Simulation summary

We ran PET-OMAD-S (machine-learned potential) on tantalum disulphide (space group P42/mnm) and found that its mean atomic volume is 19.5 Å³ per atom. Measurements on TaS2 (Fmm2) find a volume of 35.06 Å³/atom (diffraction). We ran r2SCAN+D3(BJ) on AlInS3 (space group Cmc21) and found that its mean atomic volume is 22.2 Å³ per atom. We ran HSE06 on CuYSrS3 (space group P21/m) and found that its mean atomic volume is 22.7 Å³ per atom. When Rh2SmB2C (space group I4/mmm) is calculated with PET-OMat-S (machine-learned potential), the mean atomic volume is 12.6 Å³ per atom.